First-principles data

* InGa2Al2P5 (Imm2, #44): PET-OMAD-S (machine-learned potential) volume 21 A^3/atom
* InAl2GaAsBi3 (Pm, #6), at 1 GPa: SOGGA volume 30 A^3/atom
* InSe (C2/m), -0.75% biaxial strain in the (100) plane: r²SCAN+rVV10 (remark: doubtful: it relaxed to a cell whose proportions differ from the given one's by over 8%) volume 26 A^3/atom
* MgZnSSe (Pmm2, #25): LAK volume 23 A^3/atom
* LaPdNiP2 (I-4m2, #119): r²SCAN volume 17 A^3/atom
* GaAl3P3Sb (Cm, #8): MS-B86bl volume 23 A^3/atom
* MnAlPb (I4mm, #107): HSE06 (remark: doubtful: it relaxed to a cell whose proportions differ from the given one's by over 8%) volume 21 A^3/atom
* NaCu3TiS4 (P-43m, #215): r²SCAN volume 20 A^3/atom
* Co2SnPb3 (Fmm2, #42): r²SCAN volume 20 A^3/atom
* InGaAsP (P-4m2, #115), -1.5% uniaxial strain along [001]: r²SCAN-L volume 24 A^3/atom
* TiIrP (P-62m): r²SCAN volume 14 A^3/atom
* ZrSi2C3 (Imm2, #44): PET-OMat-S (machine-learned potential) volume 12 A^3/atom
* Ca2AuGa3 (Cm, #8): PBEsol volume 21 A^3/atom
* In5As4Sb (I-4, #82): HSE06 volume 30 A^3/atom
* Li2MgCl2Br2 (Cmmm, #65): HSE06 volume 22 A^3/atom
* Al4NAs2Sb (I-4, #82): r²SCAN volume 20 A^3/atom
* SrNiP (P-6m2, #187): r²SCAN volume 20 A^3/atom
* Hf3SiO8 (I-42m, #121): MS0 volume 10 A^3/atom
* Mg2ZrCu (P4/mmm, #123): LDA volume 18 A^3/atom
* Ga5In3N6As2 (P3m1, #156): PBEsol volume 15 A^3/atom
* Sc3AlO (Pm-3m, #221): r²SCAN-L volume 17 A^3/atom
* BaSr2GaO (P4/mmm, #123): HSE06 volume 29 A^3/atom
* Li2GeF6 (P-31m): vdW-DF2 volume 10 A^3/atom [measured: Li2GeF6 (P321): volume 10.48 Å³/atom (diffraction)]
* Nb3Sn2S5Se5 (P3m1, #156): r²SCAN+rVV10 volume 22 A^3/atom
* RuNiGaAl (Pmmm, #47): r²SCAN volume 13 A^3/atom
* Cd2Zn2S3Se (Amm2, #38): Stillinger-Weber (force field) volume 23 A^3/atom
* 3R-cuprous aluminate: SOGGA volume 10 A^3/atom [measured: volume 10.04 Å³/atom (diffraction)]
* V3B4 (Immm, #71), +2% uniaxial strain along [100]: LDA volume 8 A^3/atom [measured: unstrained V3B4 (Immm): volume 8.62 Å³/atom (295 K, diffraction)]
* GeCu2O4 (C2/c), +2.4% uniaxial strain along [100]: HSE06 volume 11 A^3/atom
* NaBeAs (P-6m2, #187): PBEsol+D3(BJ) volume 18 A^3/atom [measured: NaBeAs (P63/mmc): volume 18.85 Å³/atom (diffraction)]
* Pd4Au (Immm, #71): HSEsol volume 15 A^3/atom
* CsNa2Bi (R-3m): HSE06 volume 41 A^3/atom